Computed values

Q: What does GW (G0W0 from r2SCAN) give for indium monosulfide (InS) (space group Pnnm, no. 58) (start: r²SCAN)?
A: The calculated band-gap energy is 2.42 eV.
As measured, it has a band gap of 1.9 eV (single crystal, 300 K, optical measurements).

Task: estimate the r2SCAN+U, an upper bound result for Li2Mg9HfW4O24 (space group R3).
Answer: barrier height ΔE for switching the polarization from +P to −P 53.3 meV atom⁻¹

Q: What does r2SCAN give for the (312̄) facet of Y₃Sc₇O₁₄ (space group Cm, no. 8)?
A: The γ_surf is 1.25 J/m2.

Q: What does r2SCAN+U give for Mn15O16 (space group Pmm2)?
A: The net spin moment is 0.00 μB per atom.

Task: estimate the r2SCAN result for MnIrSe (space group F4̄3m, no. 216).
Answer: net spin moment 0.00 μB per atom

Task: estimate the r2SCAN result for the (0001) facet of hexacelsian (barium aluminosilicate) (space group P3̄, no. 147).
Answer: γ_surf 0.66 J/m2

Q: What does HSE06+D3 give for CuIn₄SbF₂₀ (space group P1̄, no. 2)?
A: The V/N is 14.7 Å3/atom.

Q: What does r2SCAN+rVV10 give for GaSCl (space group R3m, no. 160)?
A: The G-modulus is 17 GPa and the elastic modulus (E) is 43 GPa.

Task: estimate the r2SCAN result for Zr₉C₈ (space group P3̄1m, no. 162).
Answer: E_f -1.00 eV/atom

Task: estimate the PBEsol result for Ta8Si5 (space group C2/c).
Answer: volumetric mass density 12.97 g/cm3, energy relative to competing phases 48 meV atom⁻¹ and DOS at EF 0.41 per eV per atom

Q: What does r2SCAN give for the (111) facet of TiCuGaGe (space group Pmmm, no. 47)?
A: The work function φ is 4.52 eV.

Task: estimate the r2SCAN+rVV10 result for Gd₃ZnO (space group Pm3̄m, no. 221).
Answer: volumetric mass density 8.55 g/cm3, energy relative to competing phases 64 meV atom⁻¹, E_coh 4.82 eV/atom and DOS at EF 0.52 per eV per atom

Task: estimate the r2SCAN+U+rVV10 result for NaCuO2 (space group Cmcm).
Answer: G-modulus 27 GPa and elastic modulus (E) 71 GPa

Task: estimate the r2SCAN result for SrHfTeO₆ (space group P312, no. 149).
Answer: volumetric mass density 6.14 g/cm3, energy relative to competing phases 14 meV atom⁻¹ and E_coh 5.63 eV/atom

Task: estimate the r2SCAN result for FeCoAl₂ (space group I4/mmm, no. 139).
Answer: bulk modulus B0 158 GPa

Task: estimate the r2SCAN+rVV10 result for SrBi2O4 (space group C2/m) (orbitals: Bi O Sr).
Answer: proportion of strontium d states at the valence-band edge of an isolated monolayer 1 %, Bi s-orbital character of the CBM in the freestanding monolayer 0.00 %, proportion of bismuth p states at the bottom of the conduction band of a free-standing single layer 66 %, O s-orbital character of the CBM in the freestanding monolayer 13 %, proportion of oxygen p states at the bottom of the conduction band of a free-standing single layer 13 % and Sr s-orbital character of the CBM in the freestanding monolayer 0.00 %

Q: What does r2SCAN+U, scaled to measurement give for Mg₂AlO₂(BO₃) (space group Pbam, no. 55) (ion: Mn2+)?
A: The r²SCAN+U emission energy Eem of Mn²⁺ is 1.55 eV.

Task: estimate the r2SCAN+rVV10 result for TiTe2 (space group P-3c1).
Answer: volumetric mass density 5.79 g/cm3, energy relative to competing phases 24 meV atom⁻¹, E_coh 4.12 eV/atom and DOS at EF 0.46 per eV per atom
In the lab, TiTe2 (CdI2 type, P-3m1) shows a density of 6.26 g/cm³ (X-ray diffraction). In the lab, TiTe2 (P-3m1) shows a cohesive energy of 3.84 eV per atom (heats of formation).

Q: What does r2SCAN give for MnNb₃₅N₁₈ (space group P1, no. 1)?
A: The maximum magnetic moment on an individual atom is 3.42 μB, the magnetization is 0.00 T, the abs((N_↑ − N_↓)/(N_↑ + N_↓)) at EF is 0.00 % and the min(E_non-FM) − EFM is -10 meV per magnetic atom.

Task: estimate the r2SCAN+U result for NdCuO₃ (space group R3̄c, no. 167).
Answer: V/N 11.2 Å3/atom

Q: What does r2SCAN give for Ti₈O₁₅ (space group C2/m, no. 12)?
A: The volumetric mass density is 4.00 g/cm3, the energy relative to competing phases is 6 meV atom⁻¹, the E_coh is 6.77 eV/atom and the DOS at EF is 0.16 per eV per atom.

Task: estimate the r2SCAN result for Hf₆Zr₄SnO₂₁ (space group P1̄, no. 2).
Answer: net spin moment 0.00 μB per atom

Q: What does LDA give for Y₃Cu₅ (space group Cmcm, no. 63)?
A: The G-modulus is 25 GPa and the elastic modulus (E) is 69 GPa.

Task: estimate the r2SCAN result for the (100) facet of gallium tantalate (GaTaO₄) (space group I4₁md, no. 109).
Answer: IP 8.08 eV